First-principles data

With PBEsol, we obtain for NiAl2 [P-3m1, no. 164] (+1% equibiaxial strain in (0001)) a volume of 13.7 Å^3/atom.
With PET-OMAD-S (machine-learned potential), we obtain for BaInAs [P6_3/mmc, no. 194] a volume of 30.6 Å^3/atom.
Calculations on ordered Ge0.75Si0.25 [P6_3mc, no. 186] with LDA yield a volume of 21.6 Å^3/atom.
Calculations on K2BaMgP2O8 [P-3m1, no. 164] with PET-OMat-S+D3(BJ) (machine-learned potential) yield a volume of 13.3 Å^3/atom.
With PET-OMat-S (machine-learned potential), we obtain for MnFeP2 [Pmc2_1, no. 26] a volume of 11.6 Å^3/atom.
Calculations on ordered Hf0.5Zr0.5O2 [Pmmn, no. 59] (under uniaxial strain of +1% in the [100] direction) with PBE yield a volume of 11.4 Å^3/atom.
Calculations on TaNbMo3 [Cm, no. 8] (under uniaxial strain of +2% in the [010] direction) with rev-vdW-DF2 yield a volume of 16.6 Å^3/atom.
With LDA, we obtain for SnGe5 [C2/m, no. 12] (-1% equibiaxial strain in (001)) a volume of 23.2 Å^3/atom.
With SCAN, we obtain for L12 Ni3Pt a volume of 11.6 Å^3/atom.
Calculations on RbGeBr2I [P4/mmm] (at 8 GPa) with PBEsol yield a volume of 28.5 Å^3/atom.
When TlI (Pm-3m) is measured, the volume is 36.99 Å³/atom (diffraction). Calculations on TlI [F-43m, no. 216] with CHGNet 0.3.0 (machine-learned potential) yield a volume of 59.3 Å^3/atom.
In experiments on ZrTe (P-6m2), the volume is 23.63 Å³/atom (diffraction). Calculations on WC-type ZrTe with PBE yield a volume of 24.3 Å^3/atom.
With PBEsol, we obtain for NiW3 [Fm-3m, no. 225] a volume of 14.5 Å^3/atom.
Calculations on In2GeSiO7 [Cm, no. 8] with PBEsol yield a volume of 12.4 Å^3/atom.
Calculations on CdZn2Se3 [P3m1, no. 156] with Stillinger-Weber (force field) yield a volume of 24.3 Å^3/atom.
Calculations on TiV4Si3 [I4/mcm, no. 140] (-1.2% equibiaxial strain in (001)) with PBE yield a volume of 13.2 Å^3/atom.
Calculations on lithium niobate-type ZnGeO3 with PBEsol yield a volume of 9.8 Å^3/atom.
With PET-MAD-S 1.6 (machine-learned potential), we obtain for ordered W0.5Mo0.5O3 [P4mm, no. 99] (pressure: 9 GPa) a volume of 13.2 Å^3/atom.
Calculations on CsPbSnI5 [Fmmm, no. 69] (under uniaxial strain of +0.5% in the [010] direction) with PET-OMAD-S (machine-learned potential) yield a volume of 39.1 Å^3/atom.
Calculations on Ba2ZrSnO6 [P4/mmm, no. 123] (+2.4% equibiaxial strain in (001)) with rigid-ion Morse (force field) yield a volume of 14.9 Å^3/atom.
With MACE-MPA-0 (machine-learned potential), we obtain for HfWV2O8 [Pmmm, no. 47] a volume of 11.7 Å^3/atom.
In the lab, InN (P63mc) shows a volume of 15.39 Å³/atom (diffraction). Calculations on zinc-blende InN with PET-OMAD-S+D3(BJ) (machine-learned potential) yield a volume of 15.2 Å^3/atom.
When Pd (Fm-3m) is measured, the volume is 14.71 Å³/atom (diffraction). Calculations on fcc Pd with PBE yield a volume of 15.4 Å^3/atom.
Calculations on ZrTi2PdSi4 [Pm, no. 6] with PET-MAD-S 1.6 (machine-learned potential) yield a volume of 15.8 Å^3/atom.